Calculated properties

PET-OMat-S (machine-learned potential) gives cobalt monoaluminide (space group P2/m) an E_form of -0.43 eV atom⁻¹. In the lab, CoAl (Pm-3m) shows a formation enthalpy of -110 kJ/mol.

PBE gives WS3 (space group Pm-3m) an incompressibility of 96 GPa.

optB86b-vdW predicts that ordered Ta0.4Nb0.6As (space group C2/m) has a calculated electronic band gap of 0.00 eV.

LDA predicts that Hf4ZrN5 (space group I4/mmm) (-2% biaxial strain in the (001) plane) (remark: doubtful) has a ΔE vs. the undeformed cell of 23.07 meV per atom.

HSE06 gives an atomically thin sheet of CoCr3S4Br4 (uniaxial strain εxx = -1.2%, x ∥ shortest lattice vector) a net spin moment of 0.75 μB/atom.

PBEsol gives bismuth antimonide (space group P2/c) ((001) biaxial strain, ε = +0.5%) a ΔE vs. the undeformed cell of 0.575 meV per atom and an average in-plane stress (tensile positive) of 0.567 GPa.

PBE gives GaAgCs2F6 (space group Fm-3m) a V/N of 18.2 Å^3/atom.

HSEsol gives Al2GaBN4 (space group Pm) a calculated direct gap Eg,dir of 5.016 eV.

B3LYP predicts that ordered Al0.75In0.25P (space group P-43m) has a calculated direct gap Eg,dir of 3.045 eV.

MACE-MPA-0+D3(BJ) (machine-learned potential) predicts that MgCl2 (space group Ibam) has a V/N of 27.9 Å^3/atom. Experimentally, MgCl2 (P-3m1) has a volume of 22.68 Å³/atom (diffraction).

PBE gives KBiZrTiO6 (space group Cm) a reciprocal of the direction-averaged inverse hole effective mass of 0.979 mₑ.

PBEsol gives Zr2BiKO6 (space group Amm2) a calculated electronic band gap of 3.30 eV.

rev-vdW-DF2 gives RePtS4 (space group P2/m) a V/N of 18.0 Å^3/atom.

LDA gives an atomically thin sheet of NbSSe a vacuum work function of 5.91 eV.

PBE0@PBE gives In2SeS (space group P-6m2) (+2% biaxial strain in the (0001) plane, other dimensions held) a calculated direct gap Eg,dir of 1.608 eV.

PET-OMat-S (machine-learned potential) predicts that ordered Ta2.5Nb0.5CN2 (space group Cm) has an E_form of -0.90 eV atom⁻¹.

PBE gives SnTiPb2O6 (space group Fm-3m) (uniaxially strained by +3% along [001]) a ΔE vs. the undeformed cell of 6.551 meV per atom and an axial stress under uniaxial loading (tensile positive) of 5.162 GPa.

PBE gives LaCo2Si (space group R-3m) a DOS within ~0.2 eV of EF of 0.867 states/eV per atom and a Fermi-surface average of vF of 2.363 10⁵ m/s.

PBEsol predicts that Lu2RuCoC2 (space group Pmmm) has a V/N of 14.3 Å^3/atom.

PBE predicts that ordered GeZr0.5Ti0.5O3 (space group Amm2) has an effective mass of electrons of 0.41 mₑ.

MEAM (force field) gives CoFeMn (space group I4mm) (uniaxially strained by +2% along [100]) a V/N of 11.6 Å^3/atom.

PBE predicts that an atomically thin sheet of SnWZr2Se8 has a vacuum work function of 5.13 eV.

PBE gives TaPb2ScO6 (space group Pmm2) (uniaxially strained by -1% along [001]) a largest Sc–ligand distance in the first coordination shell of 2.232 Å and a strain averaged over the two transverse directions of 0.244 %.

WC gives ZnMg6O7 (space group R-3m) an effective mass of electrons of 0.39 mₑ.